{"compound": "atokite (Pd3Sn)", "method": "DFT (r2SCAN)", "lattice constant a [Å]": 4.001, "density [g/cm³]": 11.35, "mean distance to the nearest neighbour [Å]": 2.829, "experiment": "a = 3.975 Å"}
{"compound": "orthorhombic Ti2MoAlN2", "space_group": "Imm2, #44", "system": "at 4 GPa", "method": "DFT (r2SCAN)", "lattice constant a [Å]": 4.097, "lattice constant b [Å]": 4.156, "lattice constant c [Å]": 8.288, "density [g/cm³]": 5.805, "mean distance to the nearest neighbour [Å]": 2.002, "shortest distance from Ti to its first shell of neighbours [Å]": 2.029}
{"compound": "orthorhombic ordered SrSe0.8Te0.2", "space_group": "Immm, #71", "system": "+2.4% uniaxial strain along [001]", "method": "DFT (r2SCAN)", "lattice constant a [Å]": 4.447, "lattice constant b [Å]": 6.364, "lattice constant c [Å]": 23.04, "density [g/cm³]": 4.489, "mean distance to the nearest neighbour [Å]": 3.155, "shortest distance from Te to its first shell of neighbours [Å]": 3.182}
{"compound": "tetragonal ordered Mg0.5Cd0.25Zn0.25Se", "space_group": "P-4m2, #115", "system": "+1% biaxial strain in the (110) plane", "method": "DFT (r2SCAN)", "lattice constant a [Å]": 4.175, "lattice constant c [Å]": 12.00, "density [g/cm³]": 4.306, "mean distance to the nearest neighbour [Å]": 2.551, "shortest distance from Cd to its first shell of neighbours [Å]": 2.648, "longest distance from Cd to its first shell of neighbours [Å]": 2.648}
{"compound": "cubic AuPbBi", "space_group": "F-43m, #216", "method": "DFT (r2SCAN)", "lattice constant a [Å]": 7.006, "density [g/cm³]": 11.84, "mean distance to the nearest neighbour [Å]": 3.034, "mean distance from Bi to its 4 nearest neighbours [Å]": 3.034}
{"compound": "monoclinic At2Br", "space_group": "C2, #5", "method": "rVV10", "lattice constant a [Å]": 7.554, "lattice constant b [Å]": 4.661, "lattice constant c [Å]": 14.39, "density [g/cm³]": 6.582, "mean distance to the nearest neighbour [Å]": 2.922, "β of the conventional cell [°]": 95.18}
{"compound": "B4P2AsSb", "space_group": "Amm2", "system": "at 7.5 GPa", "method": "DFT (r2SCAN)", "lattice constant a [Å]": 3.317, "lattice constant b [Å]": 6.646, "lattice constant c [Å]": 9.451, "density [g/cm³]": 4.812, "mean distance to the nearest neighbour [Å]": 1.992, "shortest distance from As to its first shell of neighbours [Å]": 2.045}
{"compound": "monoclinic ordered Zr0.5Ti0.5Te2", "space_group": "C2/m, #12", "method": "r²SCAN+D3(BJ)", "lattice constant a [Å]": 14.87, "lattice constant b [Å]": 3.879, "lattice constant c [Å]": 6.744, "density [g/cm³]": 6.205, "mean distance to the nearest neighbour [Å]": 2.807, "β of the conventional cell [°]": 116.7}
{"compound": "triclinic NbTe2Br2", "space_group": "P-1, #2", "method": "r²SCAN+D3(BJ)", "lattice constant a [Å]": 6.798, "lattice constant b [Å]": 7.034, "lattice constant c [Å]": 7.783, "density [g/cm³]": 5.719, "mean distance to the nearest neighbour [Å]": 2.733, "shortest distance from Br to its first shell of neighbours [Å]": 2.786}
{"compound": "NbRuCu4", "space_group": "F-43m", "method": "DFT (r2SCAN)", "lattice constant a [Å]": 6.714, "density [g/cm³]": 9.834, "mean distance to the nearest neighbour [Å]": 2.506}
{"compound": "trigonal Y3PS2", "space_group": "P-3m1, #164", "method": "DFT (r2SCAN)", "lattice constant a [Å]": 3.947, "lattice constant c [Å]": 9.663, "density [g/cm³]": 4.607, "mean distance to the nearest neighbour [Å]": 2.772}
{"compound": "SiC", "space_group": "P3m1", "system": "-3% uniaxial strain along [11-20]", "method": "hybrid DFT (HSE06)", "lattice constant a [Å]": 3.065, "lattice constant c [Å]": 12.60, "density [g/cm³]": 3.310, "mean distance to the nearest neighbour [Å]": 1.859, "shortest distance from C to its first shell of neighbours [Å]": 1.858, "longest distance from C to its first shell of neighbours [Å]": 1.887, "experiment": "unstrained SiC (phase not stated): density = 3.2 g/cm³ (fiber)"}
{"compound": "rhombohedral ordered CdS0.2Se0.2Te0.6", "space_group": "R3m, #160", "system": "+0.8% uniaxial strain along [0001]", "method": "hybrid DFT (HSE06)", "lattice constant a [Å]": 4.474, "lattice constant c [Å]": 55.49, "density [g/cm³]": 5.468, "mean distance to the nearest neighbour [Å]": 2.702, "shortest distance from Se to its first shell of neighbours [Å]": 2.662, "longest distance from Se to its first shell of neighbours [Å]": 2.711}
{"compound": "BaSe3", "space_group": "Pc", "method": "DFT (PBEsol)", "lattice constant a [Å]": 5.121, "lattice constant b [Å]": 7.778, "lattice constant c [Å]": 7.899, "density [g/cm³]": 5.128, "mean distance to the nearest neighbour [Å]": 2.609, "β of the conventional cell [°]": 129.6, "experiment": "BaSe3 (BaS3 type, P-421m): density = 5.52 g/cm³ (X-ray powder diffraction)"}
{"compound": "hexagonal ordered Si0.5Sn0.5", "space_group": "P-6m2, #187", "system": "+0.8% biaxial strain in the (0001) plane", "method": "hybrid DFT (HSE06)", "lattice constant a [Å]": 4.260, "lattice constant c [Å]": 6.961, "density [g/cm³]": 4.455, "mean distance to the nearest neighbour [Å]": 2.491, "shortest distance from Si to its first shell of neighbours [Å]": 2.372, "longest distance from Si to its first shell of neighbours [Å]": 2.611}
{"compound": "NOCl", "space_group": "P21/c", "system": "at 2 GPa", "method": "rVV10", "lattice constant a [Å]": 5.994, "lattice constant b [Å]": 5.519, "lattice constant c [Å]": 7.645, "density [g/cm³]": 2.152, "mean distance to the nearest neighbour [Å]": 1.535, "shortest distance from N to its first shell of neighbours [Å]": 1.122}